First-principles data

According to MACE-MPA-0 (machine-learned potential), rhombohedral Pt4Na7Sb [R3] has a softest optical mode frequency at q = 0 (negative if unstable) of 28.22 cm^-1.
According to PBE0, Sc2YGaN4 [Pmmm] (on the lattice of Sc2InGaN4) has a theoretical direct band gap of 2.235 eV.
At the DFT-PBEsol level, monoclinic Al3BP4 [Cm] shows a hole effective mass (harmonic mean over directions) of 0.399 mₑ.
At the HSE06@PBE level, tetragonal Mg4ZnSe5 [I4/m] shows a theoretical direct band gap of 2.113 eV.
At the DFT-PBEsol level, monoclinic In2PAs [Cm] (+0.8% (001) biaxial strain) shows a unit-cell parameter a of 22.16 Å, a cell parameter along the b axis of 4.268 Å, a lattice constant c of 7.299 Å, a ρ of 5.143 g/cc, a ⟨dNN⟩ of 2.577 Å and a shortest As nearest-neighbour distance of 2.614 Å.
At the r²SCAN+D3(BJ) level, trigonal In4Se3S [P3m1] (remark: doubtful: it includes the strain energy of another functional's geometry) shows a formation energy of -0.69 eV per atom.
According to DFT-PBE, TaSbSe5 [I4mm] has an electronic DOS in a window of about ±0.2 eV centered on the Fermi energy of 0.436 states/eV per atom.
According to DFT-PBE, rhombohedral Mg3Cd4S2Se5 [R3m] has a hole effective mass (harmonic mean over directions) of 0.354 mₑ.
According to DFT-PBE, trigonal Cd2BiAsSe6 [P31m] (with the lattice vectors of Cd2BiAsTe6) has a ⟨dNN⟩ of 2.655 Å and a mean first-shell distance at the Se site of 2.952 Å.
At the DFT-PBEsol level, InFe3O6 [R3] shows an atomic volume of 10.5 Å3/atom.
According to DFT-PBEsol, TaNbB2 [Amm2] has a unit-cell parameter a of 3.149 Å, a cell parameter along the b axis of 3.269 Å, a lattice constant c of 8.665 Å, a ρ of 11.00 g/cc, a ⟨dNN⟩ of 2.135 Å and a shortest Ta nearest-neighbour distance of 2.388 Å.
According to WC, TiO2 [P3121] has a theoretical band gap Eg of 3.43 eV. Experimentally, TiO2 (I41/amd) has a band gap of 3.4 eV.
At the DFT (LDA) level, trigonal Zn3S2Te [P3m1] (-1% (0001) biaxial strain) shows a total energy per atom referenced to zero strain of 2.135 meV per atom and an average in-plane normal stress (+ tensile, − compressive) of -1.462 GPa.
According to DFT-PBEsol, rhombohedral LiOsO3 [R-3c] has an elastic tensor component C33 of 229.9 GPa and an elastic tensor component C44 of 115.1 GPa.
At the DFT-PBE level, orthorhombic In3AlNSb3 [Pmm2] (+1% (001) biaxial strain) shows an electronic DOS in a window of about ±0.2 eV centered on the Fermi energy of 0.185 states/eV per atom, a total energy per atom referenced to zero strain of 1.011 meV per atom and an average in-plane normal stress (+ tensile, − compressive) of 0.617 GPa.
At the EAM (force field) level, orthorhombic MgAg2 [Cmcm] shows an atomic volume of 18.7 Å3/atom.
According to DFT-PBEsol, ZrTiO4 [Pc] (+1.5% uniaxial strain along [100], other dimensions held) has a ⟨dNN⟩ of 1.920 Å, a shortest Ti nearest-neighbour distance of 1.839 Å and a longest center-to-vertex distance in the Ti coordination polyhedron of 2.075 Å.
At the DFT-PBEsol level, tetragonal Zr4HfC2N3 [I4/mmm] shows an electronic DOS in a window of about ±0.2 eV centered on the Fermi energy of 0.259 states/eV per atom.
At the PBE+SOC level, a 2D sheet of InGaTe2 (remark: doubtful) shows an EA of 3.64 eV.
According to PBE+D3, rhombohedral Bi2Sb2Se3Te3 [R3m] (uniaxial strain ε = +1% along [1-100]) (remark: doubtful: the gap is so narrow that the bands may be inverted) has a me* of 0.10 mₑ.
At the MACE-MPA-0 (machine-learned potential) level, monoclinic TiTaNb5N7 [Cm] (remark: without LO-TO splitting) shows an ω_max(Γ) of 546 cm^-1.
At the DFT-PBE level, orthorhombic V2TaNbO8 [C222] (-4.5% (001) biaxial strain) shows a magnetization M of 0.31 μ_B/atom.
At the DFT (LDA) level, Hg11Ga4P4Cl16 [C2/m] (-2% uniaxial strain along [001]) shows an atomic volume of 27.4 Å3/atom. As measured, unstrained Hg11Ga4P4Cl16 (C2/m) has a volume of 29.07 Å³/atom (293 K, diffraction).
At the DFT (LDA) level, monoclinic GeSi5 [P2/m] shows an atomic volume of 19.9 Å3/atom.